Calculated properties

At the r2SCAN+rVV10 level, Nb5Cr (Cmmm) shows a volume of 16.8 Å^3/atom.

According to PBEsol, Sc4Au6CuPd (I4mm) has a stiffness matrix element C33 of 243.9 GPa, a stiffness matrix element C44 of 59.04 GPa, an isotropic Poisson ratio (VRH) of 0.328, a vL (polycrystal) of 4.114 km s⁻¹, an aggregate shear-wave velocity VS of 2.083 km s⁻¹ and a Debye temperature (elastic) of 269.0 K.

According to HSE06, B2Al3P2As3 (R3m) has a theoretical direct gap Eg,dir of 1.291 eV.

At the HISS level, Zr4Ti4Si3Ge (I4mm) shows a volume of 17.5 Å^3/atom.

At the HSE06 level, Ba2P (Fm-3m) shows a heat of formation of -0.93 eV atom⁻¹.

Measurements on unstrained MgSiO3 (enstatite, Pbca) find a band gap of 8.8 eV (300 K, normal-incidence specular reflectance). According to DD-r2SCANH, MgSiO3 (magnesium metasilicate) (Ibam) (+1.12% shear strain between [001] and [010]) has a theoretical Eg of 8.83 eV.

At the PET-OMat-S (machine-learned potential) level, Nb2Rh2In (I4/mmm) shows a volume of 17.2 Å^3/atom.

At the r2SCAN+D4 level, BaCdOSe (P63mc) (+1.5% biaxial strain in the (0001) plane) shows a volume of 25.5 Å^3/atom.

At the rVV10 level, TlAs (P4/nmm) shows a volume of 26.5 Å^3/atom.

According to PET-MAD-S 1.6+D3(BJ) (machine-learned potential), HgBe3S3Se (R3m) (+2% uniaxial strain along [11-20], other dimensions held) has a strain energy per atom of 2.668 meV/atom and a uniaxial stress (tension positive) of 2.439 GPa.

At the r2SCAN0 level, Al7P2AsSb4 (R3m) (on the lattice of Ga7P2AsSb4) shows a theoretical Eg of 1.97 eV.

According to DD-r2SCANH, CdZnTe2 (I-42d) has a theoretical Eg of 1.95 eV.

At the LAK level, Zr2Co (I4/mcm) shows an electronic density of states near the Fermi level (within about 0.2 eV) of 1.006 states/eV per atom.

At the LDA level, ZrTiSe3Te (P3m1) shows an electronic density of states near the Fermi level (within about 0.2 eV) of 0.295 states/eV per atom.

According to PET-OMat-S+D3(BJ) (machine-learned potential), HfZrS3Se (Pm) has a frequency of the lowest Γ-point optical mode (negative values denote imaginary frequencies) of 65.40 cm^-1.

According to HSE06, AuSnSb (F-43m) has a volume of 26.0 Å^3/atom.

When unstrained SrWO4 (I41/a) is measured, the highest zone-centre phonon is 921 cm⁻¹ (room-temperature Raman scattering). At the r2SCAN level, scheelite strontium tungstate (+1.5% uniaxial strain along [110]) (remark: without LO-TO splitting) shows a highest-frequency Γ mode without LO–TO splitting of 931 cm^-1.

At the r2SCAN level, Cu2CdSiSSe3 (Cm) (+1.6% uniaxial strain along [100], other dimensions held) (remark: without LO-TO splitting) shows a highest-frequency Γ mode without LO–TO splitting of 450 cm^-1.

Experiment gives unstrained GeO2 (P42/mnm) a volume of 9.26 Å³/atom (diffraction). According to r2SCAN, rutile germanium dioxide (+1% biaxial strain in the (110) plane) has a volume of 9.5 Å^3/atom.

According to PBEsol, BaMgTe2 (R3m) has a bulk modulus K of 39 GPa.

According to HSE06+D3(BJ), Nb3MoS8 (R3m) has a volume of 17.6 Å^3/atom.

According to r2SCAN, CGe12Si3 (P3m1) has a heat of formation of 0.18 eV atom⁻¹.

At the r2SCAN+rVV10 level, Pt2Ag (I4/mmm) shows a volume of 15.8 Å^3/atom.

According to PBEsol, YAgSe2 (P3m1) (remark: without LO-TO splitting) has a highest-frequency Γ mode without LO–TO splitting of 209 cm^-1.

According to PBEsol, SrB2S4 (Cccm) has a theoretical Eg of 2.29 eV.

According to PET-OMat-S (machine-learned potential), MgCN2 (magnesium cyanamide) (I-42d) has a volume of 14.3 Å^3/atom.

At the r2SCAN level, Zn4SeS2Te (Pmm2) (remark: doubtful: it includes the strain energy of another functional's geometry) shows a heat of formation of -0.60 eV atom⁻¹.

Experiment gives unstrained NaGaO2 (Pna21) a volume of 13.12 Å³/atom (diffraction). At the LDA level, NaGaO2 (sodium gallate) (R-3m) (+3% biaxial strain in the (0001) plane) shows a volume of 10.3 Å^3/atom.

According to PBEsol, Ta5W (Cmmm) has a volume of 17.3 Å^3/atom.

At the r2SCAN level, In2SnSTe2 (P3m1) (on the lattice of In2GeSTe2) shows a mean nearest-neighbour distance of 2.957 Å and a Sn-site bond length averaged over the 6 nearest neighbours of 3.019 Å.

At the r2SCAN level, PbTe2 (I4/mcm) (+6.75% shear strain between [110] and [001]) shows an electronic density of states near the Fermi level (within about 0.2 eV) of 0.059 states/eV per atom, a strain energy per atom of 9.537 meV/atom and a shear stress component of 1.349 GPa.

At the r2SCAN level, ε-dititanium nitride (-3% biaxial strain in the (110) plane, other dimensions held) shows an electronic density of states near the Fermi level (within about 0.2 eV) of 0.426 states/eV per atom, a strain energy per atom of 41.60 meV/atom and a ⟨σ∥⟩ (tension positive) of -19.46 GPa.